Fe6 Ge6 Nb1 (space group P6/mmm), [1$\bar{1}$00], [0001] shear strain component = +4.5% | PBE | average nearest-neighbor distance 2.486 angstrom | shortest Nb–neighbor distance in the first coordination shell 2.731 angstrom | longest Nb–neighbour distance in the first coordination sphere 3.303 angstrom
ordered Sn$_{0.5}$Ge$_{0.5}$Te (space group Pmn2$_1$), (010) plane strained biaxially by -2.25% | optB88-vdW (remark: doubtful) | density of states within about 0.2 eV of the Fermi energy 0.057 states/eV per atom
2H-SiC (space group P63mc), -1% biaxial strain in the (0001) plane | GFN1-xTB (tight binding) | energy relative to the unstrained structure 3.531 meV per atom | average of the two in-plane principal stresses (tension taken as positive) -5.075 GPa
La1 Lu2 O6 Y1 (space group Pm), uniaxial strain ε = -1% along [100] | r2SCAN (remark: doubtful) | directional harmonic mean hole mass ⟨1/m$_h$*⟩⁻¹ 1.207 m_e
Ag2 Au5 (space group R$\bar{3}$m), +1.5% biaxial strain in (0001), no Poisson relaxation | PBE | average nearest-neighbor distance 2.954 angstrom | shortest Au–neighbor distance in the first coordination shell 2.947 angstrom | longest Au–neighbour distance in the first coordination sphere 2.984 angstrom
MgSiO$_3$ ilmenite, (0001) plane strained biaxially by -3% | r2SCAN | length of lattice vector a 4.589 angstrom | c-axis lattice parameter 13.72 angstrom | volumetric mass density 3.998 g/cm3 | average nearest-neighbor distance 1.781 angstrom | shortest Mg–neighbor distance in the first coordination shell 1.957 angstrom | longest Mg–neighbour distance in the first coordination sphere 2.131 angstrom [observed: unstrained MgSiO3 (ilmenite structure, R-3): density 3.795 g/cm³ (298 K); unstrained MgSiO3 (ilmenite, R-3): a = 4.72, c = 13.52 Å]
MgHgSe2 (space group P63mc) | HSE06@PBE | theoretical E$_g$ 1.0 eV
layered perovskite Li$_2$La$_2$Ti$_3$O$_{10}$, (110) plane strained biaxially by -0.75% | PET-OMat-S+D3(BJ) (machine-learned potential) | average volume per atom 11 A^3/atom
Mo1 S4 Ta1 (space group P$\bar{6}$m2), (0001) plane strained biaxially by +2% | PBE+D3(BJ) | average volume per atom 19 A^3/atom
Bi2 Ga1 Sb1 Te6, atomically thin sheet | PBE | average nearest-neighbor distance 2.933 angstrom | out-of-plane distance between the outermost atoms 7.653 angstrom | length of lattice vector a 4.264 angstrom | unit cell dimension b 7.549 angstrom | mean bond length between the Ga site and its 6 nearest neighbours 3.027 angstrom
Ge1 Mn1 Na2 S4 (space group I$\bar{4}$2m) | LDA | net magnetic moment μ 0.0 μ_B/atom
O4 Ti1 V1 (space group Imm2) | WC | density of states within about 0.2 eV of the Fermi energy 0.489 states/eV per atom | spin polarization near the Fermi level 92.89 % | maximum site-projected spin moment 0.945 μ_B
NiAgCu2 (space group P4mm) | EAM (force field) | average volume per atom 13 A^3/atom
Co8 Nb1 Ta2 Ti1 (space group P3m1) | PBEsol | E$_f$ -0.3 eV/atom
ordered Cd$_{0.75}$Hg$_{0.25}$Te (space group R3m) | r2SCAN+rVV10 (remark: doubtful: it includes the strain energy of another functional's geometry) | E$_f$ -0.4 eV/atom
Sb1 Se1 Th1 (space group P4/nmm) | SevenNet-0 (machine-learned potential) | lowest Γ-point phonon frequency excluding acoustic modes (imaginary reported as negative) 39.73 cm⁻¹
Ba2 Br3 Hf2 P3 (space group P$\bar{6}$m2) | PBEsol | E$_f$ -1.3 eV/atom
YCl (space group P-3m1) | r2SCAN+D3(BJ) | theoretical E$_g$ 0.0 eV
Mo1 Ni6 Zr1 (space group Pmm2) | LAK | theoretical E$_g$ 0.0 eV
Pd3NiGe2Si2 (space group Pm) | PBE (remark: doubtful: it includes the strain energy of another functional's geometry) | E$_f$ -0.4 eV/atom
Ruddlesden-Popper Sr$_2$SnO$_4$ (space group I4/mmm), (100) plane strained biaxially by -1% | PBEsol | c-axis lattice parameter 12.43 angstrom | volumetric mass density 5.846 g/cm3 | average nearest-neighbor distance 2.122 angstrom | shortest Sn–neighbor distance in the first coordination shell 2.007 angstrom | longest Sn–neighbour distance in the first coordination sphere 2.047 angstrom | ε$_⊥$ (normal to the (100) plane) 0.563 % [observed: unstrained Sr2SnO4 (K2MgF4 type, I4/mmm): a = 4.037, c = 12.53 Å]
As2 O7 Zn2 (space group C2/m), (010) plane strained biaxially by +1% | r2SCAN | longest O–neighbour distance in the first coordination sphere 1.721 angstrom | ε$_⊥$ (normal to the (010) plane) -1.139 %
ordered InSb$_{0.75}$P$_{0.25}$ (space group P$\bar{4}$3m) | MACE-MPA-0 (machine-learned potential) | average volume per atom 34 A^3/atom
As1 Nb1 (space group I4$_1$md), same cell size and shape as NbP | mBJ | theoretical E$_g$ 0.0 eV [observed: unstrained As1 Nb1 (I41md): band gap 0 eV (metallic, no gap)]